Computed values

We ran TM on Ni5Sn (space group R32, rhombohedral) (spins alternating (10-10) planes) and found that its calculated VBM–CBM gap is 0.00 eV.
We ran r2SCAN on VHfCN (space group R3m) (+1.5% uniaxial strain along [1-100]) and found that its volume per atom is 10.5 Å³/atom.
When hexagonal SrNiO3 (space group P63/mmc) (-3% uniaxial strain along [1-100]) is calculated with HSE06, the calculated VBM–CBM gap is 3.11 eV.
We ran r2SCAN on HfCo2NiSi5 (space group P3m1, trigonal) (-0.8% uniaxial strain along [0001]) and found that its average lateral strain is 0.262 %.
When K2NaTa3O9 (space group P-3m1, trigonal) (-1.6% biaxial strain in the (0001) plane) is calculated with HSE06, the calculated VBM–CBM gap is 3.58 eV.
When ordered AlTe0.5Se0.5 (space group P-6m2, hexagonal) is calculated with PBEsol+D3(BJ) (remark: doubtful: it includes the strain energy of another functional's geometry), the heat of formation is -0.36 eV atom⁻¹.
When TaV2C (space group Cmcm, orthorhombic) is calculated with MACE-MPA-0 (machine-learned potential) (remark: without LO-TO splitting), the top zone-centre optical mode is 372 cm⁻¹.
When La4NbSe2S (space group Fmmm, orthorhombic) is calculated with SevenNet-l3i5 (machine-learned potential), the heat of formation is -1.17 eV atom⁻¹.
When Ni2CoAl3 (space group P4/mmm, tetragonal) is calculated with PET-OMat-S (machine-learned potential), the heat of formation is -0.63 eV atom⁻¹.
We ran PBEsol on D019 Ni3Sn (+1% uniaxial strain along [11-20]) and found that its volume per atom is 12.5 Å³/atom. Experiment gives unstrained Ni3Sn (P63/mmc) a volume of 12.89 Å³/atom (diffraction).
We ran r2SCAN+D3(BJ) on CHN5O3 (space group Cc, monoclinic) (-2.4% uniaxial strain along [001], other dimensions held) and found that its elastic strain energy is 0.581 meV per atom and its σ_uniaxial (tensile > 0) is -0.750 GPa.
When Mg2LaInSi (space group I4mm, tetragonal) is calculated with PBEsol, the volume per atom is 23.3 Å³/atom.
We ran PBEsol+DMFT on CoCrRhSe4 (space group Cm, monoclinic) (on the lattice of CoTiRhSe4) and found that its maximum dynamically screened moment of a d shell in the paramagnetic state is 3.173 μ_B and its instantaneous d-shell moment (maximum over sites) is 3.423 μ_B.
When HfSnS2Te2 (space group P-3m1, trigonal) (-1% biaxial strain in the (0001) plane) is calculated with HSE06+D3(BJ), the calculated VBM–CBM gap is 0.00 eV.
When RbMnSb (space group P4/nmm) is calculated with HSE06, the calculated Eg (direct) is 1.670 eV and the largest local magnetic moment (spin contribution) is 4.346 μ_B. When it is measured, the ordered moment is 4.22 μB (for Mn, at 9.9 K, by neutron diffraction).
We ran r2SCAN+D3(BJ) on O (space group I4/mmm, tetragonal) (at 6 GPa) and found that its volume per atom is 9.2 Å³/atom.
When KRuO3 (space group Pm-3m, cubic) is calculated with RPA@r2SCAN, the heat of formation is -1.21 eV atom⁻¹.
When ordered Sr0.5Ca0.5LaAgS3 (space group Pm, monoclinic) is calculated with r2SCAN, the volume per atom is 24.5 Å³/atom.
When C14H4Cl6N4 (space group P-1, triclinic) is calculated with PET-MAD-S 1.6+D3(BJ) (machine-learned potential), the heat of formation is -0.04 eV atom⁻¹.
We ran PBEsol on LuIrAl (space group P-62m, hexagonal) (-1.2% biaxial strain in the (0001) plane) and found that its volume per atom is 17.9 Å³/atom.
When Sr3Ta2O3S4 (space group P63, hexagonal) is calculated with r2SCAN, the heat of formation is -2.40 eV atom⁻¹.
We ran PBEsol on Fr2AgCl6 (space group Fm-3m, cubic) (at 6 GPa) and found that its N(E) within ~0.2 eV of EF is 0.269 states/eV per atom.
When YPdHg (space group P-62m) is calculated with r2SCAN, the N(E) within ~0.2 eV of EF is 0.650 states/eV per atom.
When ZrTi4Ir (space group C2/m) (+2.25% biaxial strain in the (001) plane) is calculated with PBEsol, the volume per atom is 17.1 Å³/atom.
We ran HSE06 on TaSb (space group P213) (on the lattice of ScSb) and found that its N(E) within ~0.2 eV of EF is 0.779 states/eV per atom.
We ran PBEsol on ordered CuIn0.5Al0.5O2 (space group P2/m, monoclinic) (-1% biaxial strain in the (100) plane) and found that its calculated VBM–CBM gap is 1.07 eV.
We ran r2SCAN on Ag4Au5Mn (space group P2/m, monoclinic) (remark: not the ground state) and found that its heat of formation is -0.12 eV atom⁻¹.
We ran r2SCAN on URh2Si2 (space group I4/mmm) (+2.4% biaxial strain in the (110) plane) and found that its net spin moment is 0.00 μB/atom.
When Pd8Cu (space group I4/mmm, tetragonal) is calculated with r2SCAN, the C33 is 217.3 GPa, the C44 is 76.67 GPa, the VRH Poisson's ratio is 0.372, the speed of sound (longitudinal, polycrystalline) is 4.651 km/s, the transverse acoustic velocity vT in polycrystalline form is 2.098 km/s and the θD from elastic constants is 288.4 K.
We ran r2SCAN+rVV10 on Co5Fe (space group Cmmm, orthorhombic) (on the lattice of Cu5Fe) and found that its N(E) within ~0.2 eV of EF is 0.608 states/eV per atom, its DOS spin polarization near EF is -55.91 % and its largest local magnetic moment (spin contribution) is 3.026 μ_B.
When CsLaCdSe3 (space group Cmcm, orthorhombic) is calculated with HSE06 (remark: doubtful: it includes the strain energy of another functional's geometry), the heat of formation is -1.60 eV atom⁻¹.
When UBi (space group Pm-3m, cubic) is calculated with r2SCAN, the volume per atom is 28.6 Å³/atom. In the lab, UBi (Fm-3m) shows a volume of 32.22 Å³/atom (diffraction).